Task: estimate the r2SCAN result for Na2PdS2 (Cmc21).
Answer: calculated density 3.633 g/cc, average distance from each atom to its closest neighbor 2.564 angstrom, lattice parameter a 3.551 angstrom, lattice parameter b 10.29 angstrom, length of lattice vector c 10.83 angstrom and Na-site bond distance averaged over the first neighbor shell 3.241 angstrom

Q: What does LDA give for tetragonal V₂Se (P4/nmm, no. 129)?
A: The density of electronic states g(E) within roughly 0.2 eV on either side of the Fermi level is 0.835 states/eV per atom.

Q: What does PBEsol+SOC give for RuPt2Ni2Co5 (P4mm)?
A: The net magnetic moment μ is 1.1 μ_B/atom.

Q: What does HSE06+D3(BJ) give for triclinic C₁₈H₁₄O₂Se₂ (P1̄, no. 2) (+1.5% biaxial strain parallel to (010))?
A: The computed band gap Eg is 1.2 eV.

Task: estimate the r2SCAN result for Gd3Pt2AuIn3 (P-62m).
Answer: V/N 22 Å^3/atom

Task: estimate the r2SCAN result for Sn3P4 (P-43m).
Answer: computed band gap Eg 1.1 eV

In the lab, unstrained La2O2S (P-3m1) shows a volume of 19.70 Å³/atom (diffraction).
Task: estimate the r2SCAN result for hexagonal La₂O₂S (-3% uniaxial strain parallel to [11̄00]).
Answer: V/N 20 Å^3/atom

Q: What does r2SCAN+D3(BJ) give for monoclinic C₁₆H₆Cl₂N₄ (P2₁/c, no. 14)?
A: The electron effective mass m* is 2.51 m_e.

When AgGaO2 (R-3m) is measured, the band gap is 2.5 eV (3-layer polytype, powder, diffuse reflectance).
Q: What does HSE06 give for α-AgGaO₂?
A: The computed band gap Eg is 2.0 eV.

Task: estimate the SCAN result for trigonal AlSiO₃ (P3̄1m, no. 162) (+1% uniaxial strain parallel to [11̄00]) (remark: doubtful).
Answer: electron effective mass m* 2.52 m_e

Task: estimate the PBEsol result for tetragonal CoNi₃Pt₄ (I4/mmm, no. 139).
Answer: lattice parameter a 5.357 angstrom, length of lattice vector c 7.176 angstrom, calculated density 16.38 g/cc and average distance from each atom to its closest neighbor 2.609 angstrom

Task: estimate the HSE06 result for trigonal Sr₂BO₃Br (P321, no. 150).
Answer: heat of formation -2.7 eV per atom

Task: estimate the r2SCAN result for monoclinic La₄Ru₄AlGa (C2, no. 5) (-1.2% biaxial strain parallel to (100)).
Answer: lattice parameter a 10.26 angstrom, lattice parameter b 5.859 angstrom, length of lattice vector c 7.783 angstrom, calculated density 7.998 g/cc, average distance from each atom to its closest neighbor 2.602 angstrom and minimum distance from Ru to its nearest neighbors 2.561 angstrom

Q: What does PBEsol give for Hf4IrNi3 (R-3m) (on the lattice of Ti4IrNi3)?
A: The computed band gap Eg is 0.0 eV.

Q: What does HSE06 give for orthorhombic Ti₂Cr₂CN₃ (Cmm2, no. 35) (+1% uniaxial strain parallel to [001])?
A: The computed band gap Eg is 0.0 eV.

Q: What does SevenNet-0 (machine-learned potential) give for monoclinic Ag₉Cu₃Sn₄ (Pm, no. 6)?
A: The V/N is 18 Å^3/atom.